Within r2SCAN meta-GGA, BaSr3O4 in Pm-3m (at 8 GPa) (remark: doubtful: two programs disagree under PBEsol) is found to have a mean lattice thermal conductivity at 300 K of 8.560 W/(m K) and a mean lattice thermal conductivity at 300 K with a single isotope of each element of 8.587 W/(m K).
CuIn2AsSe2 in I-4m2 was studied in r2SCAN meta-GGA, where its lowest optical phonon at the zone centre (negative if imaginary) equals 45.67 cm⁻¹.
Within mBEEF, Mo2WNb in P4/mmm, #123 is found to have a density of states within about 0.2 eV of the Fermi level of 0.477 states/eV per atom and a mean Fermi velocity of 7.519 10⁵ m/s.
Experiment gives unstrained MnSi (cubic B20, P213) an ordered moment of 0.4 μB (for Mn, helimagnetic ordered state). B20 manganese monosilicide ((001)-plane biaxial strain: +2.25%, cell clamped out of plane) was studied in DFT (PBEsol), where its density of states within about 0.2 eV of the Fermi level equals 0.659 states/eV per atom, its spin polarisation near the Fermi level equals -47.09 %, its largest spin moment on one atom equals 1.012 μB, its energy relative to the unstrained cell equals 17.87 meV/atom and its mean in-plane stress, positive in tension equals 10.93 GPa.
MgTe in F-43m (-1% uniaxial strain along [001]) was studied in LAK, where its energy relative to the unstrained cell equals 0.272 meV/atom and its uniaxial stress, positive in tension equals -0.246 GPa.
Al2GaInSb4 in Amm2, #38 was studied in DFT-LDA, where its volume equals 29.5 Å³ per atom.
Al9NiTi2 in P-1, #2 was studied in DFT (PBEsol), where its transverse speed of sound in a polycrystal equals 3.723 km/s and its elastic Debye temperature equals 498.3 K.
Within MS-PBEl, MoSi2C3 in P63mc, #186 is found to have a volume of 11.3 Å³ per atom.
BeZn2PbTe4 in P-42m was studied in DFT (PBEsol) (remark: without LO-TO splitting), where its highest zone-center phonon frequency equals 378 cm⁻¹.
Within MS-B86bl, Mn2V in C2/m, #12 (in the VMo2 lattice) (remark: doubtful) is found to have a theoretical band gap of 0.00 eV.
Within DFT (PBEsol), Mg5SeTe4 in I-4m2 (-3% biaxial strain in the (001) plane) is found to have a theoretical smallest direct gap of 2.075 eV.
MnScRbCl6 in P312, #149 was studied in MACE-MPA-0 (machine-learned potential), where its elastic constant C44 equals 0.84 GPa, its Poisson's ratio (Hill average) equals 0.431, its longitudinal speed of sound in a polycrystal equals 3.130 km/s, its transverse speed of sound in a polycrystal equals 1.089 km/s and its elastic Debye temperature equals 113.2 K.
Sc4Ga3N7 in Immm (on the lattice of Sc4In3N7) was studied in DFT (PBEsol), where its theoretical smallest direct gap equals 1.125 eV.
Within r2SCAN meta-GGA, Sc2PSe in C2/m, #12 is found to have a lattice constant a of 5.390 Å, a lattice constant b of 5.374 Å, a lattice constant c of 5.375 Å, a density of 4.263 g/cm³, a mean distance to the nearest neighbour of 2.687 Å and a mean distance from P to its 6 nearest neighbours of 2.690 Å.
alpha′-InAg3 in Pm-3m, #221 (applied [110]–[001] shear of +5.4%) was studied in r2SCAN meta-GGA (remark: doubtful), where its energy relative to the unstrained cell equals 3.349 meV/atom.
Sn2Mg2P3As in C2, #5 (+0.75% biaxial strain parallel to (001)) was studied in HISS (remark: without LO-TO splitting), where its highest zone-center phonon frequency equals 366 cm⁻¹.
Within DFT (PBEsol), La2GeSi in Amm2 is found to have a density of states within about 0.2 eV of the Fermi level of 0.889 states/eV per atom, a mean Fermi velocity of 3.074 10⁵ m/s, a shear modulus (Hill average) of 40.11 GPa, a Young's modulus (Hill average) of 100.9 GPa, a Drude plasma energy (mean over directions) of 3.305 eV and a resistivity times mean free path, ρλ (mean over directions) of 16.66 10⁻¹⁶ Ω m².
AlNaTe2 in I4/mcm, #140 was studied in vdW-DF-C09, where its formation energy equals -0.71 eV per atom.
Within DFT (PBEsol), LiTiRhSi in F-43m is found to have a static dielectric constant of 30.5.
Co2MnMg in P4/mmm, #123 was studied in r²SCAN+SOC, where its net magnetic moment equals 1.03 μB per atom.
Within MACE-MPA-0 (machine-learned potential), SiGe9 in I-4m2, #119 is found to have a lowest optical phonon at the zone centre (negative if imaginary) of 66.36 cm⁻¹.
SnMg in P-6m2, #187 was studied in PET-OMAD-S (machine-learned potential), where its volume equals 23.5 Å³ per atom.
VHf3C4 in Pmmm, #47 (in the Hf3TaC4 lattice) was studied in HSE06 hybrid DFT, where its theoretical band gap equals 0.00 eV.
ScLaS2 in R-3m, #166 was studied in SevenNet-l3i5 (machine-learned potential) (remark: without LO-TO splitting), where its highest zone-center phonon frequency equals 307 cm⁻¹.
Al6P2AsSb3 in P3m1, #156 (+1.5% biaxial strain parallel to (11-20)) was studied in r2SCAN meta-GGA, where its lowest optical phonon at the zone centre (negative if imaginary) equals 38.24 cm⁻¹.
Within PET-OMAD-S (machine-learned potential), stannite Cu2HgGeS4 in I-42m is found to have a lowest optical phonon at the zone centre (negative if imaginary) of 42.11 cm⁻¹.
strontium peroxide in Immm, #71 was studied in HSE06 hybrid DFT, where its theoretical smallest direct gap equals 4.387 eV.
CoPdSi2 in Pmc21 (on the lattice of IrPdSi2) was studied in optB86b-vdW, where its density of states within about 0.2 eV of the Fermi level equals 0.320 states/eV per atom.
Within AM05, ZrTiCSe in R3m is found to have a formation energy of -1.19 eV per atom.
NbPdPt in Imm2 (on the lattice of NbCoPd) was studied in DFT (PBEsol) (remark: doubtful: differences from other cells or methods may come from unequal k-meshes, smearings or other settings; without LO-TO splitting), where its highest zone-center phonon frequency equals 230 cm⁻¹.
Experiment gives RhLaAs (I41md) a volume of 21.84 Å³/atom (diffraction). Within r2SCAN meta-GGA, RhLaAs in I41md, #109 is found to have a volume of 22.0 Å³ per atom.
Measurements on ScN (B1, Fm-3m) find a density of 4.21 g/cm³. ScN in P-6m2 was studied in r2SCAN meta-GGA, where its density equals 4.166 g/cm³, its mean distance to the nearest neighbour equals 2.280 Å, its lattice constant a equals 3.101 Å, its lattice constant c equals 2.823 Å and its mean distance from the Sc site to its 6 nearest neighbours equals 2.280 Å.